Calculated properties

Q: What does HSE06@PBE give for aluminium niobate (space group P-4m2)?
A: The calculated bandgap energy is 4.32 eV.

Q: What does PBEsol give for cadmium metastannate (space group R32) (on the lattice of ZnSnO3)?
A: The CBM effective mass is 0.21 m0.

Q: What does Stillinger-Weber (force field) give for Cd4SSe2Te (space group P3m1) (P3m1 order with 20% unlike pairs)?
A: The average volume per atom is 28.4 Å^3/atom.

Task: estimate the rigid-ion Morse (force field) result for cubic strontium tin oxide (space group Pm-3m).
Answer: energy per atom referenced to the I4/mcm structure 3.72 meV per atom

In the lab, Sn (I41/amd) shows a volume of 27.06 Å³/atom (298 K, diffraction).
Task: estimate the AM05 result for elemental tin (space group Fm-3m).
Answer: average volume per atom 26.4 Å^3/atom

Q: What does RPBE give for TiSi2O6 (space group C222)?
A: The calculated minimum direct band gap is 4.079 eV.

Q: What does PBE give for EuCo3Ag2 (space group P6/mmm)?
A: The max. atomic spin moment m_s is 6.502 μ_B.

Q: What does PBE give for YFe2Cu5Al5 (space group Cm)?
A: The magnetic moment per atom is 0.00 μB per atom.

Q: What does MACE-MPA-0 (machine-learned potential) give for MnAuNiIn (space group F-43m) (+1.12% shear strain between [110] and [001])?
A: The strain energy is 0.282 meV per atom and the shear component of the stress tensor is 0.499 GPa.

Task: estimate the LAK result for PtNiGe2 (space group Pmc21) (-2.4% biaxial strain in the (001) plane).
Answer: DOS within ~0.2 eV of E_F 0.252 states/eV per atom

Measurements on LaVO4 (monoclinic monazite, P21/c) find a band gap of 3.4 eV (powder, 300 K, diffuse reflectance).
Task: estimate the LDA result for tetragonal lanthanum orthovanadate (space group I41/amd).
Answer: calculated bandgap energy 2.96 eV

Q: What does PET-OMat-S+D3(BJ) (machine-learned potential) give for trigonal Te (space group P3121) (-2.4% biaxial strain in the (0001) plane, other dimensions held)?
A: The strain energy is 8.347 meV per atom and the mean in-plane stress σ_∥ (positive = tensile) is -1.810 GPa.